{"formula": "Cs2F5GdHNa", "sg": "Amm2", "case": "(011) surface", "xc": "r2SCAN", "surface energy [J/m²]": 0.35}
{"formula": "C6Mo2Ti5Zn2", "sg": "R-3m", "xc": "r2SCAN", "energy above competing phases [meV/atom]": 10, "states at Fermi level [per eV per atom]": 0.22}
{"formula": "Ir2RuSn7", "sg": "I4/mmm", "xc": "r2SCAN", "shear modulus [GPa]": 67, "Young's modulus [GPa]": 171}
{"formula": "AsS3", "sg": "R-3c", "xc": "r2SCAN+rVV10", "formation energy [eV per atom]": -0.04}
{"formula": "F8NiTi", "sg": "Pmmn", "xc": "r2SCAN+rVV10", "net magnetic moment [μB per atom]": 0.00}
{"formula": "Zr31RuO64", "sg": "P-42m", "xc": "r2SCAN", "net magnetic moment [μB per atom]": 0.00}
{"formula": "Hf6Tl4B3", "sg": "P-3m1", "xc": "r2SCAN", "volume [Å³ per atom]": 19.6}
{"formula": "KTaMoO6", "sg": "Pnma", "xc": "HSE06", "calculated least direct gap [eV]": 4.04, "calculated band gap with spin-orbit coupling [eV]": 3.97, "density [g/cm³]": 4.61, "energy above competing phases [meV/atom]": 8}
{"formula": "BiO5Tc", "sg": "P-1", "xc": "r2SCAN+rVV10", "static dielectric constant": 12.6}
{"formula": "BaNi2O8V2", "sg": "R-3", "case": "(0001) surface", "xc": "r2SCAN+U", "surface energy [J/m²]": 0.58}
{"formula": "BaHfS3", "sg": "Pnma", "xc": "HSE06", "calculated least direct gap [eV]": 2.04}
{"formula": "Ge2Si2Sr3Te", "sg": "I-42m", "case": "neutral Te vacancy defect, Te-rich", "xc": "r2SCAN+rVV10", "formation energy [eV]": 3.50}
{"formula": "Na2Th2In2N", "sg": "P-3m1", "xc": "r2SCAN+rVV10", "density [g/cm³]": 6.61, "cohesive energy [eV/atom]": 4.11, "states at Fermi level [per eV per atom]": 0.705}
{"formula": "As6Se17Ta49", "sg": "P1", "xc": "r2SCAN+rVV10", "net magnetic moment [μB per atom]": 0.00}
{"formula": "SrNdAlGeO6", "sg": "I-4", "xc": "r2SCAN", "formation energy [eV per atom]": -3.02}
{"formula": "Ca3BiI3", "sg": "Pm-3m", "case": "interstitial H", "xc": "the study of a defect (r2SCAN+rVV10, against HSE06's band edges)", "formation energy of interstitial H⁺ at the valence-band top [eV]": 0.95, "defect's formation energy in mid-gap, under the growth that favours it [eV]": 1.53}
{"formula": "Pd3Tl", "sg": "Pm-3m", "xc": "r2SCAN", "net magnetic moment [μB per atom]": 0.00}
{"formula": "AlAs2CsS4Se", "sg": "P1", "case": "temperature: 300, carriers: electrons, doping: 19", "xc": "AMSET in r2SCAN with spin-orbit coupling", "mobility of electrons at 300 K by AMSET [cm²/(V s)]": 7, "Seebeck coefficient with 10¹⁹ electrons per cm³ at 300 K by AMSET [μV/K]": -357, "peak power factor with electrons at 300 K by AMSET [μW/(cm K²)]": 9.0}
{"formula": "GaSn3Te4Zr4", "sg": "P-42m", "xc": "r2SCAN", "density [g/cm³]": 7.56, "energy above competing phases [meV/atom]": -5, "cohesive energy [eV/atom]": 4.49, "states at Fermi level [per eV per atom]": 0.23}
{"formula": "Ba2K6Pt15", "sg": "R-3m", "xc": "r2SCAN", "density [g/cm³]": 11.84, "energy above competing phases [meV/atom]": 54, "cohesive energy [eV/atom]": 4.52, "states at Fermi level [per eV per atom]": 0.41}
{"formula": "Al5O12Sc3", "sg": "Ia-3d", "xc": "HSE06", "calculated band gap [eV]": 5.84}
{"formula": "Ba3N8O6P6", "sg": "P-3", "xc": "r2SCAN+rVV10", "net magnetic moment [μB per atom]": 0.00}
{"formula": "CuSi2O5", "sg": "P-1", "xc": "r2SCAN+U+rVV10", "density [g/cm³]": 2.94, "energy above competing phases [meV/atom]": 64}
{"formula": "LiS2Y", "sg": "C2/m", "xc": "DD-r2SCANH with spin-orbit coupling", "calculated band gap [eV]": 3.20}
{"formula": "SSeW", "sg": "Pm", "xc": "vdW-DF3-opt2", "net magnetic moment [μB per atom]": 0.00}
{"formula": "Al4RhF15", "sg": "R-3c", "case": "(11-20) surface", "xc": "the study of adsorption in HSE06+D4 (starting from r2SCAN's structures)", "adsorption energy of CO by HSE06+D4 [eV]": -2.58}
{"formula": "Cd4FeMn2Ni4", "sg": "P4/mmm", "xc": "r2SCAN", "largest atomic moment [μB]": 3.74, "magnetisation [T]": 0.81, "size of the spin polarisation at Fermi level [%]": 23, "lead of parallel spins over the best other order [meV per magnetic atom]": 9}
{"formula": "F2GaH5N2", "sg": "Aem2", "xc": "HSE06", "calculated least direct gap [eV]": 5.62}
{"formula": "ordered Sr0.25Ca0.75Se", "sg": "P63mc", "xc": "r2SCAN+rVV10", "formation energy [eV per atom]": -2.32}
{"formula": "AgCdF6Y", "sg": "P-6", "xc": "r2SCAN", "volume [Å³ per atom]": 12.5}
{"formula": "Ga2Mg3O8Sn", "sg": "P2/m", "xc": "HSE06", "calculated band gap [eV]": 4.01}
{"formula": "Mg3N2", "sg": "Ia-3", "xc": "HSE06", "calculated least direct gap [eV]": 2.75, "experiment": "band gap 2.8 eV"}